Calculated properties

tetragonal Cs2F9Mg2Tl3 in I4/mmm, no. 139; r²SCAN+rVV10; volumetric mass density 6.49 g/cc; formation energy with respect to competing phases 32 meV per atom; cohesive energy Ec 4.17 eV/atom
orthorhombic potassium trisulfide in Cmc21, no. 36; PBE; volumetric mass density 2.03 g/cc; formation energy with respect to competing phases -7 meV per atom; cohesive energy Ec 2.99 eV/atom; vs experiment: density 2.146 g/cm³ (X-ray density)
SrCd2I6 in P-3m1; r²SCAN+rVV10; V/N 38.5 Å^3/atom
MnCr2S4 in P63mc; HSE06; V/N 18.3 Å^3/atom; vs experiment: MnCr2S4 (Fd-3m): volume 18.45 Å³/atom (diffraction)